DFT results

Al2AsSb in R3m, rhombohedral by PW91 → electron effective mass 0.11 m0
CoCu2Ti in P4mm, tetragonal by DFT (PBEsol) → E_form -0.12 eV per atom
Sc2GeSiO7 in Cm by DFT (LDA) → E_form -3.19 eV per atom
stannite Cu2ZnGeS4 by CHGNet 0.3.0 (machine-learned potential) → elastic tensor component C44 15.40 GPa, Poisson's ratio (Hill) 0.426, polycrystalline longitudinal elastic wave velocity vl 4.360 km s⁻¹, transverse acoustic velocity vT in polycrystalline form 1.564 km s⁻¹, Debye temperature from elastic wave velocities 198.1 K [experiment: Debye temperature = 340 K (polycrystal, from elastic constants, from ultrasonic pulse-echo speeds of sound)]
NaLiClBr in R3m by PBE+D3(BJ) → mean electronic dielectric constant ε∞ 2.902, static refractive index n(0) averaged over directions 1.704, birefringence (ne − no) -0.009
3C-Ag, +3.6% uniaxial deformation along [110] by DFT (LDA) → uniaxial stress (tension positive) 3.327 GPa
Sn2CN4 in Aea2 by PBE0@PBE → calculated Eg (direct) 3.679 eV
Mg3H4O5 in P-3m1 by MACE-MPA-0+D3(BJ) (machine-learned potential) → shear modulus (VRH average) 45.55 GPa, polycrystalline Young's modulus (Hill) 113.6 GPa, elastic tensor component C11 208.0 GPa, elastic tensor component C12 64.74 GPa, elastic tensor component C13 14.14 GPa, elastic tensor component C33 115.5 GPa
Sb2Fe2P3Cl3 in Pmm2, orthorhombic by rSCAN → net magnetization 0.54 μB per atom
MgGeN2 in P3m1, trigonal, uniaxially strained by +1.6% along [0001], zero transverse strain by hybrid DFT (HSE06) (remark: doubtful: it includes the strain energy of another functional's geometry) → strain-induced change in total energy 8.862 meV/atom
Mo6C5 in C2/m, monoclinic by vdW-DF-cx → mean density of states in a window of roughly ±0.4 eV centred on EF 0.579 states/eV per atom
B1 ZrN by PET-OMat-S (machine-learned potential) → atomic volume 12.1 Å3/atom [experiment: volume = 11.99 Å³/atom (diffraction)]
Sn4SiGe3 in P3m1, +3% biaxial strain in the (0001) plane by DFT (r2SCAN) → atomic volume 29.8 Å3/atom
Cr3GaB4 in Pmmm, orthorhombic by DFT (PBEsol) → mean density of states in a window of roughly ±0.2 eV centred on EF 0.554 states/eV per atom
AgZn2GaO4 in P2/m, monoclinic, -1.2% uniaxial deformation along [001] by PET-OMat-S (machine-learned potential) → strain-induced change in total energy 0.665 meV/atom, uniaxial stress (tension positive) -1.480 GPa
Sb2S3 in R-3m, rhombohedral, ε_biax = -1.5% in the (0001) plane by PBE+D3(BJ) → lattice parameter a 3.824 Å, unit cell dimension c 27.62 Å, theoretical density 4.837 g/cc, average nearest-neighbor distance ⟨dNN⟩ 2.693 Å, shortest center-to-vertex distance in the S coordination polyhedron 2.652 Å, maximum distance from S to its first-shell neighbors 2.860 Å [experiment: unstrained Sb2S3 (orthorhombic, Pnma): density = 4.6 g/cm³]
In6P3As2Sb in P-4m2, tetragonal, -1.2% uniaxial deformation along [110] by GFN1-xTB (tight binding) → strain-induced change in total energy 0.405 meV/atom, uniaxial stress (tension positive) -0.382 GPa
Sn3C2Ge in P3m1, trigonal by TPSS → mean density of states in a window of roughly ±0.4 eV centred on EF 0.197 states/eV per atom
Pb2FeV2O8 in P21/m, monoclinic by DFT (r2SCAN) → net magnetization 0.00 μB per atom
Zr7C3N4 in C2/m, monoclinic by MACE-MPA-0 (machine-learned potential) → atomic volume 12.5 Å3/atom
Ag5NI2 in R-3m, rhombohedral by DFT (PBE) → atomic volume 23.7 Å3/atom
Cu2O in Pn-3m, cubic, ε_biax = +2.4% in the (111) plane by DFT (PBE) → calculated Eg (direct) 0.417 eV [experiment: unstrained Cu2O (Pn-3m): band gap = 2.17 eV]
CsPt2Se3 in R-3m, rhombohedral, ε_biax = +1% in the (0001) plane by DFT (LDA) → atomic volume 27.2 Å3/atom
CrPb2O5 in C2/m, monoclinic, -0.8% uniaxial deformation along [100] by PET-MAD-S 1.6 (machine-learned potential) → atomic volume 16.2 Å3/atom [experiment: unstrained CrPb2O5 (C2/m): volume = 16.03 Å³/atom (diffraction)]
Li2FeP2Se6 in P312 by PET-OMat-S (machine-learned potential) → softest optical mode frequency at q = 0 (negative if unstable) 49.46 1/cm
BiPbAsI2 in P-6m2 by r²SCAN+rVV10 → calculated energy gap 0.00 eV
WSe3 in Pm-3m, cubic by rVV10 → calculated energy gap 0.00 eV
InGaSb2 in P3m1, trigonal by DFT (PBE) → shear modulus (VRH average) 22.10 GPa, polycrystalline Young's modulus (Hill) 55.83 GPa, elastic tensor component C11 70.29 GPa, elastic tensor component C12 26.54 GPa, elastic tensor component C13 19.10 GPa, elastic tensor component C33 84.16 GPa
HfZr4O10 in R-3m, rhombohedral by r²SCAN+D3(BJ)-ATM → calculated energy gap 3.90 eV
Fe4CoPt2Ni in R3m, rhombohedral by DFT (LDA) → net magnetization 1.73 μB per atom
LaAu2 in P6/mmm by DFT (r2SCAN) → atomic volume 24.4 Å3/atom
KAlTe2 in I4/mcm, tetragonal, ε_biax = +2% in the (001) plane by PBE0 → calculated Eg (direct) 3.165 eV